Within r2SCAN, YLuTi<sub>2</sub>N<sub>2</sub>O<sub>4</sub> (space group C2) is found to have a mean atomic volume of 11.4 Å³ per atom.
InAsS (space group P2<sub>1</sub>/m) was studied in r2SCAN, where its mean atomic volume equals 22.1 Å³ per atom.
Mg<sub>3</sub>Hg<sub>2</sub>ZnS<sub>6</sub> (space group P3m1) was studied in r²SCAN+SOC, where its mean atomic volume equals 23.2 Å³ per atom.
cubic YOH (space group F-43m) was studied in SG4, where its mean atomic volume equals 12.0 Å³ per atom.
Within LDA, In4P3Te (space group Pm-3m) is found to have a mean atomic volume of 22.1 Å³ per atom.
Within LDA, Tl<sub>3</sub>Ga<sub>3</sub>SeS<sub>2</sub>Te<sub>3</sub> (space group P1) (at 3 GPa) is found to have a mean atomic volume of 23.1 Å³ per atom.
Within HSE06, BaSrAg<sub>2</sub>As<sub>2</sub> (space group P-3m1) is found to have a mean atomic volume of 26.5 Å³ per atom.
Within HSE06, SrMgS<sub>2</sub>O<sub>8</sub> (space group R-3) (+3% biaxial strain in the (0001) plane) is found to have a mean atomic volume of 12.4 Å³ per atom.
MgZn3Zr4Rh4 (space group I4mm) (-2.4% uniaxial strain along [001]) was studied in PET-OMat-S (machine-learned potential), where its mean atomic volume equals 17.0 Å³ per atom.
Sc<sub>2</sub>N (space group R-3m) was studied in r2SCAN, where its mean atomic volume equals 16.0 Å³ per atom.
TaMoSi (space group P-62m) was studied in PET-OMAD-S (machine-learned potential), where its mean atomic volume equals 15.0 Å³ per atom.
In<sub>3</sub>Al<sub>2</sub>PSb<sub>4</sub> (space group R3m) (+3% biaxial strain in the (0001) plane) was studied in optB88-vdW, where its mean atomic volume equals 33.6 Å³ per atom.
GdTaO<sub>4</sub> (space group P2/c) (-2% biaxial strain in the (001) plane) was studied in PET-OMat-S (machine-learned potential), where its mean atomic volume equals 12.6 Å³ per atom. Experiment gives unstrained GdTaO4 (P2/c) a volume of 12.61 Å³/atom (diffraction).
ScIrCoAl (space group I-4m2) was studied in HSE12s, where its mean atomic volume equals 14.0 Å³ per atom.
Within PET-OMat-S (machine-learned potential), ScRh<sub>2</sub>Ni (space group P4/mmm) is found to have a mean atomic volume of 14.4 Å³ per atom.
BaMgAu (space group P-6m2) was studied in PBEsol, where its mean atomic volume equals 29.9 Å³ per atom.